Calculated properties

With LDA+SOC, we obtain for K2AgIrH6 (P-3m1) (remark: without LO-TO splitting) an ω_max(Γ) of 1979 cm^-1.

With r2SCAN, we obtain for TiOsTl2 (F-43m) a crystal density of 14.05 g/cm3, a mean nearest-neighbour distance of 2.918 Å, a lattice parameter a of 6.738 Å and an average distance from the Tl site to its 8 nearest neighbors of 2.918 Å.

Calculations on Ag3Al (Pm-3m) (in the Ag3In lattice) with r2SCAN yield a DOS near EF (about ±0.2 eV) of 0.306 states/eV per atom, a mean Fermi speed of 11.88 10⁵ m/s, a Drude ħω_p (rms average over x, y and z) of 8.235 eV and a ⟨ρλ⟩ (orientational average) of 9.239 10⁻¹⁶ Ω m².

With r2SCAN, we obtain for Ba4Sn3GeO12 (P1) a CBM effective mass of 0.48 m_0.

With r2SCAN, we obtain for Mg2Zn3S3Te2 (R3m) (remark: without LO-TO splitting) an ω_max(Γ) of 366 cm^-1.

With r2SCAN, we obtain for CdHg2MgTe4 (I-4) a hole eff. mass (directional harmonic avg.) of 0.177 m_0.

Calculations on Nb (under biaxial strain of +1% in the (001) plane) with PBEsol yield a DOS near EF (about ±0.2 eV) of 1.528 states/eV per atom, a mean Fermi speed of 5.571 10⁵ m/s, a Drude ħω_p (rms average over x, y and z) of 9.337 eV, a basal-plane Drude plasma energy ħω_p of 9.267 eV, a ħω_p,c of 9.476 eV and a ⟨ρλ⟩ (orientational average) of 3.856 10⁻¹⁶ Ω m². Experimentally, unstrained Nb (Im-3m) has a plasma energy of 7.21 eV (from infrared Drude fit, optical) and a product of resistivity and mean free path of 3.72 10⁻¹⁶ Ω m² (the material constant of Mayadas et al.).

Calculations on TiPdZn2 (Pmmn) with r2SCAN yield a volume of 14.5 Å³ per atom.